First-principles data

Formula & Symmetry & Case & Functional & Result \\
\hline
Cu1 Hf1 K1 Te3 & Cmcm & neutral copper vacancy, Cu-rich conditions & r2SCAN+rVV10 & defect formation enthalpy ΔHf 0.36 eV \\
B4 Re1 U1 & R-3m & - & r2SCAN & net magnetization 0.00 Bohr magnetons per atom \\
Ni2ZrSb & Fm-3m & - & r2SCAN & shear elastic modulus 39 GPa; E-modulus 109 GPa \\
hexagonal MnPtGa(10-13) slab & - & - & r2SCAN & WF 4.31 eV \\
Al1 Au1 Te4 Zn2 & I-42m & - & r2SCAN & average volume per atom 29.3 Å³/atom \\
SnS & Pnma & neutral S vacancy & HSE06+D3 & total magnetic moment difference (cell with one vacancy minus perfect cell) 0.00 μB \\
Bi3 Sc3 Zr2 & P63/mcm & - & r2SCAN+rVV10 & shear elastic modulus 41 GPa; E-modulus 106 GPa \\
inverse Heusler Fe2CoSi(1 1 0) slab & F-43m & - & r2SCAN & surface energy γ 2.31 J m⁻² \\
Nb2 O6 Ta1(1 1 0) slab & P42/mnm & - & PBEsol & surface energy γ 1.10 J m⁻² \\
Ba4 O24 Sr4 Ta1 W3 Zn4(1 1 1) slab & P-43m & - & r2SCAN & surface energy γ 1.05 J m⁻² \\
B2 CoBe(2 1 0) slab & - & without spin polarization & r2SCAN & surface energy γ 3.15 J m⁻² \\
B36 V17 Zr1(10-10) slab & P6/mmm & - & PBEsol & surface energy γ 3.43 J m⁻² \\
orthorhombic BeSiN2 & Pna21 & - & r2SCAN & compression modulus 235 GPa \\
Co1 Fe1 Ga1 Ni1 & F-43m & - & r2SCAN & net magnetization 1.35 Bohr magnetons per atom \\
Ga3 Si5 Te8 Zr8 & P-4m2 & - & PBEsol & net magnetization 0.00 Bohr magnetons per atom \\
Cu2 Nb2 O2 Rb3 Te6 Tl1 & P-1 & - & HSE06 & calculated smallest direct band-gap energy Eg,dir 1.98 eV; calculated fundamental gap including spin–orbit effects 1.90 eV \\
O6 Te1 Y2 & P212121 & - & HSE06 & calculated smallest direct band-gap energy Eg,dir 5.30 eV \\
Al1 Pt2 Zn1 & I4/mmm & - & r2SCAN+rVV10 & shear elastic modulus 84 GPa; E-modulus 223 GPa \\
Ag2 Ge1 Hg1 Te4 & P-42m & - & r2SCAN+rVV10 & compression modulus 46 GPa \\
As1 Ca1 Cs1 & P4/nmm & - & HSE06 & calculated band gap 2.29 eV \\
Co3 Ga2 Pt7 & Immm & - & r2SCAN & average volume per atom 14.1 Å³/atom \\
Ca6 Cu22 Mg1 & Fm-3m & - & BEEF-vdW & net magnetization 0.00 Bohr magnetons per atom \\
Cu9 O24 Ta8 & C2/m & - & r2SCAN & average volume per atom 13.7 Å³/atom \\
F12 Sn3 Ti1 & P-1 & - & r2SCAN & ρ_calc 4.30 g cm⁻³; energy above the lowest-energy combination of other phases 3 meV/atom; E_coh 4.47 eV atom⁻¹ \\
Cs3 Ge1 Te3 & C2/c & - & r2SCAN+rVV10 & ρ_calc 4.65 g cm⁻³; energy above the lowest-energy combination of other phases -26 meV/atom; E_coh 3.00 eV atom⁻¹ \\
Cs2 Li8 S2 Se3 & I4/mmm & - & HSE06 & average volume per atom 21.4 Å³/atom \\
calcium fluosilicate & P-1 & - & r2SCAN & energy above the lowest-energy combination of other phases 27 meV/atom \\
Cs4 Mo4 N1 O31 S8 & P1 & - & r2SCAN+U & ΔHf -1.79 eV atom⁻¹ \\
ScRu2Si2 & I4/mmm & (001) surface & r2SCAN & r2SCAN E_ads(H2, molecular) -0.20 eV \\
Hf2SnN4 & Fd-3m & - & r2SCAN & ΔHf -1.22 eV atom⁻¹ \\
Ca3 Hf1 Mg1 O12 Si3 & Ia-3 & - & an estimate of Ce³⁺'s light (PBEsol ΔSCF and a learned potential's force constants, scaled to measurement) & estimated Ce³⁺ 5d–4f photoluminescence (PL) energy 2.41 eV \\
As1 Ge1 In1 O6 & P321 & - & DD-r2SCANH with spin-orbit coupling & calculated band gap 4.88 eV \\